{"formula": "Bi₂Sb₂SeTe₅", "case": "ultrathin sheet, +3% uniaxial strain along a shortest lattice vector", "xc": "GGA-PBEsol", "energy relative to the unstrained cell [meV/atom]": 4.647, "uniaxial stress, positive in tension [N/m]": 1.636}
{"formula": "NaFeF3", "sg": "Cmcm", "case": "+0.5% biaxial strain in the (010) plane", "xc": "GGA-PBE", "lattice constant a [Å]": 3.163, "lattice constant b [Å]": 10.39, "lattice constant c [Å]": 7.513, "density [g/cm³]": 3.656, "mean distance to the nearest neighbour [Å]": 2.144, "shortest distance from Na to its first shell of neighbours [Å]": 2.333, "lab value": "NaFeF3 (Cmcm): a = 3.138, b = 10.209, c = 7.459 Å (on the paper's own axes)"}